compound & symmetry & case & functional & result & measured \\
\hline
AgLiTa2S6 & Cmmm & at 1.5 GPa & PBEsol & average DOS within approximately ±0.2 eV of the Fermi level 0.201 states/eV per atom & - \\
HfZr$_{2}$Nb$_{2}$N$_{5}$ & #107 & on the lattice of HfTa2Nb2N5 & PBE & average DOS within approximately ±0.2 eV of the Fermi level 0.315 states/eV per atom & - \\
Cs$_{6}$ZnSnS$_{6}$ & #8 & -2.4% biaxial strain in the (100) plane & PBEsol & electron band mass 0.43 m_e & - \\
BeMg$_{3}$Hg$_{3}$Se$_{7}$ & #160 & - & SevenNet-0 (machine-learned potential) & mean atomic volume 27.2 Å^3/atom & - \\
Cu15Al4 & P4/mmm & +4.5% biaxial strain in the (001) plane, other dimensions held & PET-OMat-S (machine-learned potential) & strain energy 36.91 meV atom⁻¹; average in-plane stress (tensile positive) 9.299 GPa & - \\
HfVGa4 & Pmmm & - & PBE & average DOS within approximately ±0.2 eV of the Fermi level 0.505 states/eV per atom; spin polarization ratio near the Fermi energy 15.09 %; maximum local spin moment 0.826 μB & - \\
quartz (SiO$_{2}$) & #154 & - & GW (G0W0@PBE) & calculated direct gap E$_{g}$,dir 9.075 eV & SiO2 (P42/mnm): optical gap 8.75 eV (single crystal, 290 K, optical absorption threshold) \\
Li$_{2}$SnTeO$_{6}$ & #146 & - & SevenNet-l3i5 (machine-learned potential) & C44 87.62 GPa; Poisson's ratio from the Hill-averaged bulk and shear moduli 0.233; longitudinal acoustic velocity (polycrystalline average) 6.432 km s⁻¹; isotropic aggregate V$_{S}$ 3.797 km s⁻¹; Debye characteristic temperature from elastic data 567.1 K & - \\